Tl2Cu2HfSe4 (space group C2/m) by r2SCAN+rVV10 -> density ρ 8.37 g/cm³, cohesion energy 4.14 eV per atom
Li3Ge (space group Fm-3m) by r2SCAN -> heat of formation -0.35 eV per atom
orthorhombic LaPd₃Si₂ (space group Imma) by r2SCAN -> mean atomic volume 17.4 Å3/atom
NaMn4AsSe3 (space group P1) by r2SCAN+rVV10 -> net magnetic moment μ 0.00 μ_B/atom
Cs2NiI4 (space group P4/mmm) by HSE06, on r2SCAN+rVV10's cells -> dE_g/dP (HSE06) -216.8 meV per GPa
hexagonal RuBe₂ (space group P6̄2m) by r2SCAN -> heat of formation 0.02 eV per atom
orthorhombic TiB₂ (space group Cmmm) by r2SCAN -> mean atomic volume 8.5 Å3/atom [lab value: TiB2 (P6/mmm): volume 8.55 Å³/atom (diffraction)]
orthorhombic Li₂VOF₄ (space group Cmcm) by r2SCAN+U -> mean atomic volume 11.2 Å3/atom
PbIr2S4 (space group Fd-3m) by r2SCAN -> mean atomic volume 21.2 Å3/atom
Mo2P3 (space group P63/mmc) by r2SCAN -> net magnetic moment μ 0.00 μ_B/atom
orthorhombic LuPtSi (space group Pnma) by r2SCAN -> density ρ 12.44 g/cm³, cohesion energy 6.16 eV per atom, DOS at E_F 0.35 per eV per atom
CrBe3 (space group Pm-3m) by r2SCAN -> shear modulus 146 GPa, E-modulus 339 GPa
tetragonal Cs₄RbAu₅ (space group P4/m) by DD-r2SCANH with spin-orbit coupling -> computed band gap E_g 1.52 eV
L12 Fe3Pt (space group Pm-3m), transition: Curie by PBE force theorem, Monte Carlo -> magnetic ordering temperature T_C (force theorem) 764 K [lab value: Curie temperature 470 K (L1_2 (Cu3Au type), ordered)]
orthorhombic Sr₂Si (space group Pnma) by r2SCAN+rVV10 -> shear modulus 19 GPa, E-modulus 48 GPa
cubic K₂MnVCl₆ (space group Fm3̄m) by r2SCAN+U -> heat of formation -1.86 eV per atom
CsBiO2 (space group C2/c) by r2SCAN -> heat of formation -1.45 eV per atom
trigonal K₂Pb₂Ge₂O₇ (space group P3̄) by r2SCAN -> heat of formation -1.76 eV per atom
cubic ScAuSi (space group F4̄3m) by r2SCAN -> computed band gap E_g 0.48 eV
tetragonal Li₂Co₄O₅ (space group I4̄m2) by r2SCAN -> density ρ 4.75 g/cm³, E_hull (compound itself excluded from the hull) 172 meV/atom, cohesion energy 4.62 eV per atom
ThTl2PbPo4 (space group P2/m) by r2SCAN+rVV10 -> net magnetic moment μ 0.00 μ_B/atom
NaBa2ReO6 (space group Fm-3m) by PBE -> computed smallest direct gap 2.06 eV
triclinic C₃H₂N₂Cl₁₂ (space group P1) by r2SCAN+D4 -> mean atomic volume 22.0 Å3/atom
tetragonal K₅Na₃S₄ (space group I4̄2m) by r2SCAN -> mean atomic volume 29.6 Å3/atom